When AgAuTe4 (P2/c) is measured, b = 4.478 Å (X-ray structure refinement, on the paper's own axes). Within PBE0, sylvanite (AgAuTe4) is found to have a length of lattice vector a of 9.025 angstrom, a lattice constant b of 4.677 angstrom, a unit-cell parameter c of 10.140 angstrom and a lattice angle β of 123.73 deg. iridium(III) sulfide (Ir2S3) in Pbcn, No. 60 was studied in r²SCAN-L, where its V/N equals 16 A^3/atom.